How well do first-principles methods describe pyrite NaO2?

### Lattice constant a
| source | value | notes |
|---|---|---|
| r²SCAN | 5.382 Å | calculated |
| expt. | 5.49 Å | β, pyrite type |
| expt. | 5.46 Å | X-ray diffraction |

### Density
| source | value | notes |
|---|---|---|
| r²SCAN | 2.343 g/cm³ | calculated |
| expt. | 2.21 g/cm³ | pyrite type (I), 298 K |
| expt. | 2.24 g/cm³ | cubic (II), below -50 C |